americium phosphide (AmP) in R3̄m, no. 166 by PBEsol+SOC (remark: not the ground state) => electronic density of states near the Fermi level (within about 0.4 eV) 1.857 states/eV per atom, highest spin moment of any atom 5.617 μB, largest magnitude of the atomic orbital moment μ_L 1.169 μB
Ti₂NbCo₄Ge₄ in Immm, no. 71 by LDA => electronic density of states near the Fermi level (within about 0.4 eV) 0.778 states/eV per atom
TaPt₆Pb in Amm2, no. 38 by HSE12 => electronic density of states near the Fermi level (within about 0.4 eV) 0.324 states/eV per atom
CuWS₄ in P2/c, no. 13, at 2 GPa by OFR2 => electronic density of states near the Fermi level (within about 0.4 eV) 0.489 states/eV per atom
ScNi3Ga2 in P63/mmc, -2% uniaxial strain along [0001] by r2SCAN => electronic density of states near the Fermi level (within about 0.4 eV) 0.463 states/eV per atom, E_strained − E_unstrained 2.768 meV atom⁻¹, uniaxial stress (+ tensile, − compressive) -3.485 GPa
Ta₃WAl₁₂ in Immm, no. 71, +3% biaxial strain in the (001) plane, other dimensions held by mBEEF => electronic density of states near the Fermi level (within about 0.4 eV) 0.298 states/eV per atom
BAlPSb in Pmm2, no. 25 by r2SCAN => electronic density of states near the Fermi level (within about 0.4 eV) 0.258 states/eV per atom
Hf₈Ru₃Au in P4/mmm, no. 123 by LDA => electronic density of states near the Fermi level (within about 0.4 eV) 0.880 states/eV per atom
CrPt in Pmma, no. 51 by PBEsol+SOC => electronic density of states near the Fermi level (within about 0.4 eV) 1.110 states/eV per atom, highest spin moment of any atom 2.264 μB, largest magnitude of the atomic orbital moment μ_L 0.065 μB; vs experiment: CrPt (P4/mmm): ordered moment = 2.24 μB (for Cr, neutron diffraction)
La₄AsS₇ in P4̄m2, no. 115 by HISS => electronic density of states near the Fermi level (within about 0.4 eV) 0.146 states/eV per atom
TaPt₃ in Pmmn, no. 59, on the lattice of TaAu3 by HSE06 => electronic density of states near the Fermi level (within about 0.4 eV) 0.445 states/eV per atom, Hill-averaged shear modulus G_H 53.18 GPa, Young's modulus (Voigt–Reuss–Hill average) 142.5 GPa, Poisson's ratio (Voigt–Reuss–Hill average) 0.340, longitudinal sound velocity v_l (polycrystalline) 3.442 km s⁻¹, S-wave velocity of the polycrystalline material 1.694 km s⁻¹
Al₃B₃Sb₄As₂ in P3m1, no. 156 by r²SCAN+rVV10 => electronic density of states near the Fermi level (within about 0.4 eV) 0.077 states/eV per atom
VTi₅C₆ in C2/m, no. 12, +1.5% biaxial strain in the (100) plane by PBEsol => electronic density of states near the Fermi level (within about 0.4 eV) 0.266 states/eV per atom, E_strained − E_unstrained 7.632 meV atom⁻¹, average in-plane stress (σ_xx + σ_yy)/2 (tensile > 0) 8.381 GPa
Pt₅Se₆Te₄ in P3̄m1, no. 164, +1.5% uniaxial strain along [1-100], other dimensions held by r²SCAN+D3(BJ) => electronic density of states near the Fermi level (within about 0.4 eV) 0.338 states/eV per atom, E_strained − E_unstrained 2.683 meV atom⁻¹, uniaxial stress (+ tensile, − compressive) 2.546 GPa
AuIn₂ in Pnma, no. 62 by PBEsol+D3(BJ) => electronic density of states near the Fermi level (within about 0.4 eV) 0.397 states/eV per atom
BaPb₃ in R3̄m, no. 166 by r2SCAN => electronic density of states near the Fermi level (within about 0.4 eV) 0.484 states/eV per atom